Benchmark for C2H7NS (Cc)

### Volume
| source | value | notes |
|---|---|---|
| HSE06+D3 | 9.386 Å³/atom | calculated |
| PET-OMat-S+D3(BJ) (machine-learned potential) | 9.31 Å³/atom | calculated |
| rVV10 | 9.374 Å³/atom | calculated |
| r²SCAN+D3(BJ) | 9.329 Å³/atom | calculated |
| r²SCAN+rVV10 | 9.318 Å³/atom | calculated |
| experiment | 9.54 Å³/atom | 193 K, diffraction |